| compound | symmetry | theory | volume [Å^3/atom] | observed |
|---|---|---|---|---|
| Mn3As | P4/nmm | r2SCAN+rVV10 | 15.1 | - |
| tetragonal Mn₄AlSnGe | P4/nmm | r²SCAN | 15.7 | - |
| HfTi3 | R-3m | r²SCAN | 18.9 | - |
| orthorhombic SrCa₃Mn₄O₁₂ | Pmc2₁ | r²SCAN | 10.4 | - |
| triclinic ScTa₆Ge | P-1 | r²SCAN | 18.4 | - |
| orthorhombic K₃PdO₂ | Pnma | r²SCAN | 22.1 | - |
| Zr4TaNbN6 | R3m | r²SCAN | 11.5 | - |
| rhombohedral Sn₃Sb₂Te₆ | R-3m | r2SCAN+rVV10 | 32.7 | - |
| monoclinic ScInHfS₅ | C2/c | r2SCAN+rVV10 | 22.9 | - |
| trigonal Ba₂La₃Ti₂Nb₂O₁₅ | P-3c1 | r²SCAN | 13.4 | - |
| monoclinic AuInMoS₄ | P2 | r2SCAN+rVV10 | 21.2 | - |
| triclinic Rb₇TlGe₇SiTe₁₂ | P1 | r2SCAN+rVV10 | 35.9 | - |
| cubic molybdenum monocarbide | Fm-3m | r²SCAN | 10.4 | - |
| orthorhombic WOSe | Pmm2 | r2SCAN+rVV10 | 16.4 | - |
| hexagonal La₃MoAs₅ | P6₃/mcm | r2SCAN+rVV10 | 22.9 | - |
| orthorhombic Sr₄Ni₂O₇ | Cmce | r2SCAN+U | 13.8 | - |
| Mo5N6 | P6322 | r2SCAN+rVV10 | 10.3 | - |
| monoclinic BaZnSb₂O₅ | C2/c | r²SCAN | 18.6 | - |
| monoclinic Ni₂Sc₂O₅ | P2₁/c | r2SCAN+U | 10.2 | - |
| triclinic SrSnO | P-1 | r²SCAN | 23.8 | - |
| tetragonal Ti₂RhCu₂Ge₂Si₂ | P4/nmm | r²SCAN | 14.5 | - |
| triclinic NiAgZnBi₂ | P1 | r2SCAN+rVV10 | 22.8 | - |
| CoBe | Pm-3m | r²SCAN | 8.5 | volume = 8.85 Å³/atom (diffraction) |
| monoclinic ScMoSbO₆ | P2₁ | r2SCAN+rVV10 | 11.5 | - |